First-principles data

At the LAK level, wüstite (FeO) ((001) biaxial strain, ε = +0.5%) shows a net moment of 2.00 μB per atom.

At the GGA-PBEsol level, Ba₂ZrSnO₆ (barium zirconium tin oxide) in P4/mmm (-3% axial strain in the [001] direction) (remark: doubtful) shows a hole mass (harmonic mean over directions) of 1.073 m_e.

At the mBJ level, Cs₂LiLuCl₆ (cesium lithium lutetium chloride) in R-3m shows a hole mass (harmonic mean over directions) of 2.442 m_e.

Measurements on PrTl3 (Pm-3m) find a = 4.752 Å (diffraction). According to GGA-PBE, intermetallic PrTl₃ in Pm-3m (remark: not the ground state) has a density of 10.92 g/cm³, a mean distance to the nearest neighbour of 3.435 Å, a lattice constant a of 4.858 Å and a mean distance from the Pr site to its 12 nearest neighbours of 3.435 Å.

According to GGA-PBE, HfTiO₄ (hafnium titanium oxide) in P2₁/m has a volume of 11.8 Å³ per atom.

According to PBE+D3(BJ), SbGa3P4 in R3m has a density of states within about 0.2 eV of the Fermi level of 0.329 states/eV per atom.

When unstrained TiO2 (P42/mnm) is measured, the volume is 10.41 Å³/atom (diffraction). According to GFN1-xTB (tight binding), TiO2-II in Pbcn (+2% uniaxial strain along [010]) has a volume of 9.2 Å³ per atom.

According to PBE+U, BiMnMoO₆ (bismuth manganese molybdenum oxide) in C2 has a volume of 13.8 Å³ per atom.

According to PBE+U, NaMn₂SnF₉ (sodium manganese tin fluoride) in C2/c has an energy of formation of -2.78 eV per atom.

At the GGA-PBEsol level, CoRu in P63/mmc shows a lowest optical phonon at the zone centre (negative if imaginary) of 119.8 cm⁻¹.

According to LDA, intermetallic Mo₂Co in Fm-3m has a volume of 14.9 Å³ per atom.

According to r²SCAN, LiTaO₃ (lithium tantalum oxide) in R-3c ((0001) biaxial strain, ε = +3%) (remark: doubtful: two programs disagree under PBEsol) has an energy relative to the unstrained cell of 16.25 meV/atom.

According to GGA-PBE, RuCoNiAl3 in P4mm has a density of states within about 0.2 eV of the Fermi level of 0.414 states/eV per atom, a Drude plasma energy (mean over directions) of 3.965 eV, a Drude plasma energy (in the basal plane) of 4.247 eV, a Drude plasma energy (along c) of 3.329 eV, a resistivity times mean free path, ρλ (mean over directions) of 15.99 10⁻¹⁶ Ω m² and a resistivity times mean free path, ρλ (in the basal plane) of 13.30 10⁻¹⁶ Ω m².

As measured, CdSe (F-43m) has a band gap of 1.7 eV (sphalerite, 300 K, direct). At the HSE06@PBE level, zinc-blende CdSe in F-43m shows a calculated band gap of 1.38 eV.

According to MACE-MPA-0 (machine-learned potential), MgZnO₂ (magnesium zinc oxide) in P3m1 (ordered, space group P3m1, 33% unlike pairs) has an energy of formation of -2.16 eV per atom.

At the B3LYP level, Lu₂TaNbO₈ (lutetium tantalum niobium oxide) in C2 shows a calculated band gap of 5.47 eV.